Crystal & Space group & Theory & Remark & Average volume per atom [Å³/atom] & lab value \\
\hline
SrAgCrTe3 & P21/m & PET-OMat-S (machine-learned potential) & - & 27.8 & - \\
CsZnAs & C2/m & r2SCAN & - & 33.1 & - \\
Ba4GaGe7 & P-6m2 & HISS+SOC & - & 27.6 & - \\
NbCoAs & No. 62 & r2SCAN & - & 13.8 & - \\
CsNaCuP & P21/m & HSE06 & - & 29.0 & - \\
Pt4Ni5PdCu2 & I4mm & MACE-MPA-0 (machine-learned potential) & - & 13.2 & - \\
MoWPt$_{4}$ & No. 191 & PET-OMat-S (machine-learned potential) & - & 15.6 & - \\
HfPtPd$_{2}$ & No. 123 & PBEsol & - & 15.5 & - \\
Mo$_{3}$Rh & No. 223 & MACE-MPA-0 (machine-learned potential) & - & 15.4 & - \\
GaAlBAs$_{2}$P & No. 5 & PET-OMAD-S (machine-learned potential) & - & 18.6 & - \\
BaCoGe & No. 129 & PBEsol & - & 25.8 & - \\
Sc$_{6}$As$_{2}$PSb$_{3}$ & No. 12 & HSE06 & - & 22.4 & - \\
V$_{5}$Sn & No. 65 & r2SCAN & - & 14.4 & - \\
Fe6Mn2Co & R-3 & r2SCAN & doubtful: the cell isn't fully relaxed & 11.3 & - \\
BaMgAu2Zn2 & P-3m1 & PBEsol & - & 21.9 & - \\
Ta$_{3}$Rh & No. 223 & PBEsol & - & 16.7 & - \\
Cd$_{2}$HgO$_{3}$ & No. 166 & r2SCAN+D4 & - & 14.9 & - \\
Li$_{8}$O$_{2}$Br$_{3}$Cl & No. 38 & MACE-MPA-0 (machine-learned potential) & - & 15.2 & - \\
CaLa4Ag5 & P4/mmm & r2SCAN & - & 27.3 & - \\
CuSnBiTe$_{3}$ & No. 11 & PET-MAD-S 1.6 (machine-learned potential) & - & 31.7 & - \\
MgPtZn & F-43m & HSE06 & - & 18.8 & - \\
orthorhombic LuGaO$_{3}$ & - & HSE06 & - & 10.7 & - \\
Mo2WPt6CuNi2 & Cmmm & EAM (force field) & - & 14.4 & - \\
TiBr$_{2}$ & No. 12 & rVV10 & - & 24.0 & - \\
PbSn$_{2}$HgTe$_{4}$ & No. 47 & r2SCAN & - & 31.9 & - \\
HfPd$_{5}$Cu$_{2}$ & No. 139 & PET-OMat-S (machine-learned potential) & - & 14.9 & - \\
1T-NbSe2 & P-3m1 & LDA & - & 20.3 & NbSe2 (P-6m2): volume = 21.56 Å³/atom (diffraction) \\
pyrite-type ZnSe$_{2}$ & No. 205 & MACE-MPA-0 (machine-learned potential) & - & 21.9 & - \\
ZnCd$_{3}$Hg$_{2}$O$_{6}$ & No. 8 & MACE-MPA-0 (machine-learned potential) & - & 15.0 & - \\
Au4CuGa2 & Pbam & SevenNet-l3i5 (machine-learned potential) & - & 17.2 & - \\
ZrFeNi$_{4}$ & No. 216 & r2SCAN & - & 12.5 & - \\
InGa$_{2}$P$_{3}$ & No. 12 & PET-OMAD-S (machine-learned potential) & - & 21.8 & - \\